DFT results

Within GGA-PBEsol, ScZrN2 (R-3m) is found to have a volume of 11.5 Å3/atom.
Within r²SCAN, ZrV2N (P4/nmm) is found to have a volume of 13.1 Å3/atom.
Within GGA-PBEsol, Ti6SnPb (Amm2) is found to have a volume of 17.6 Å3/atom.
Within r²SCAN, Gadox (gadolinium oxysulfide) is found to have a volume of 17.2 Å3/atom. Experiment gives it a volume of 17.15 Å³/atom (293 K, diffraction).
Ta2MoW2CrN6 (C2/m) was studied in GGA-PBEsol, where its volume equals 9.9 Å3/atom.
SrCaNb2O6 (I-42m) was studied in MACE-MPA-0 (machine-learned potential), where its volume equals 13.1 Å3/atom.
TiCoPtAl (I-4m2) was studied in HSE, where its volume equals 13.5 Å3/atom.
Rb2NaLiTe2 (P-4m2) was studied in LDA, where its volume equals 32.2 Å3/atom.